Simulation summary

Compound  Space group  System  Functional  Average volume per atom [Å3/atom]  observed
ZrGe2O6  P-31m, No. 162  -  DFT-r2SCAN  10.5  -
WMo4C3  I4/mcm  -  DFT-PBEsol  11.4  -
La3Cu2Zn4  C2/m, No. 12  -  HISS  22.5  -
ThSnSe3  P21/m, No. 11  -  DFT-HSE06  28.3  -
C12H4I4O2S4  P-1, No. 2  at 4.5 GPa  rVV10  14.3  C12H4I4O2S4 (P-1) at ambient pressure: volume 17.76 Å³/atom (300 K, diffraction)
Li2MnSnS4  Pc, No. 7  -  DFT-PBEsol  21.6  -
RuAl2  I4/mmm, No. 139  -0.5% uniaxial strain along [001]  DFT-HSE06  13.6  -
ordered PbS0.5Te0.5  R3m, No. 160  -1% biaxial strain in the (0001) plane  DFT-r2SCAN  30.2  -